As measured, PtP2 (Pa-3) has a volume of 15.40 Å³/atom (diffraction). When platinum diphosphide (space group C2/c, monoclinic) is calculated with PBEsol, the volume is 17 Å³ per atom.
When ScAgBr$_4$ (space group P2/m, monoclinic) (under uniaxial strain of -0.8% in the [001] direction) is calculated with PET-MAD-S 1.6+D3(BJ) (machine-learned potential), the volume is 28 Å³ per atom.
We ran MACE-MPA-0+D3(BJ) (machine-learned potential) on TiSiN$_2$O (space group Cc, monoclinic) (+1.2% (001) biaxial strain) (remark: doubtful: it relaxed to a cell whose proportions differ from the given one's by over 8%) and found that its volume is 14 Å³ per atom.
Measurements on TiO2 (P42/mnm) at ambient pressure find a volume of 10.41 Å³/atom (diffraction). We ran SevenNet-0 (machine-learned potential) on titania (space group P4$_1$2$_1$2, tetragonal) (at 6 gigapascals) and found that its volume is 11 Å³ per atom.